crystal	space group	system	theory	mean atomic volume [Å³ per atom]	expt.
C16H8N2	P-1	under 1 GPa pressure	rVV10	9.5	C16H8N2 (P-1) at ambient pressure: volume 10.38 Å³/atom (103 K, diffraction)
Fe6GaGe	P4/mmm	+3% (001) biaxial strain	TM	11.9	-